DFT results

| Compound | Space group | Case | lab value | Theory | Remark | Result |
|---|---|---|---|---|---|---|
| HgInNO | #26 | - | - | HSE06 | - | calculated band gap 0.0 eV |
| Y-Au-Ga compound YAu2Ga3 | #191 | in the YRh2Ga3 lattice | - | HSE06 | - | calculated band gap 0.0 eV |
| Zr6GaSb (zirconium gallium antimonide) | #200 | in the Ta6GaSb lattice | - | HSE06 | - | density of states within about 0.2 eV of the Fermi level 0.940 states/eV per atom |
| Pb3Ge2S2Se3 | R3m | - | - | HSE06 | - | volume 26 Å³/atom |
| Al4AsSbBi2 | P2/m | at 0.5 GPa | - | HSE06 | without LO-TO splitting | top optical phonon 280 cm-1 |
| Ag2LiAsTe2Se2 | #5 | - | - | PET-OMAD-S (machine-learned potential) | - | shear modulus (Hill average) 7.48 GPa; Young's modulus (Hill average) 20.98 GPa; highest zone-centre vibration of the computed cell 419.8 cm⁻¹; energy of mixing from Ag2LiAsSe4 and Ag2LiAsTe4 in the I-4 structure 4.653 meV/atom; Poisson's ratio (Hill average) 0.403; longitudinal speed of sound in a polycrystal 2.894 km/s |
| Mg2BN2Cl | #15 | - | - | r2SCAN | - | hole mass (harmonic mean over directions) 1.757 m_e |
| RbKAuAs (rubidium potassium gold arsenide) | #40 | - | - | r2SCAN | - | energy relative to the P21/m structure 3.31 meV/atom |
| AuGeAs2 | C2/m | +3% biaxial strain in the (100) plane, other dimensions held | - | r2SCAN | - | mean distance to the nearest neighbour 2.580 Å; shortest distance from Au to its first shell of neighbours 2.543 Å; longest distance from Au to its first shell of neighbours 2.849 Å |
| LaSc2Ga3 | P4/mmm | +0.8% biaxial strain in the (001) plane | - | HSE06 | - | calculated band gap 0.0 eV |
| orthorhombic perovskite YInO3 | - | +1.6% (010) biaxial strain | - | r2SCAN | - | lattice constant a 5.901 Å; lattice constant b 7.946 Å; lattice constant c 5.572 Å; density 6.400 g/cm³; mean distance to the nearest neighbour 2.174 Å; shortest distance from In to its first shell of neighbours 2.152 Å |
| Sr2IrRhN2 (strontium iridium rhodium nitride) | #47 | - | - | r2SCAN+rVV10 | - | density of states within about 0.2 eV of the Fermi level 0.315 states/eV per atom |
| ordered AlSb0.75As0.25 | #215 | - | - | PET-OMat-S+D3(BJ) (machine-learned potential) | - | longitudinal speed of sound in a polycrystal 4.879 km/s; transverse speed of sound in a polycrystal 2.703 km/s; elastic Debye temperature 297.2 K |
| Ba2SrIn2O6 (barium strontium indium oxide) | #12 | - | - | r2SCAN | doubtful | hole mass (harmonic mean over directions) 2.266 m_e |
| AgAlSiTe4 | #82 | - | - | PBEsol | - | hole mass (harmonic mean over directions) 0.251 m_e; shear modulus (Hill average) 19.28 GPa; Young's modulus (Hill average) 48.61 GPa; elastic constant C11 49.41 GPa; elastic constant C12 23.28 GPa |
| Co-In compound CoIn2 | #140 | - | CoIn2 (Fddd): volume = 18.46 Å³/atom (diffraction) | HSE06 | doubtful | volume 19 Å³/atom |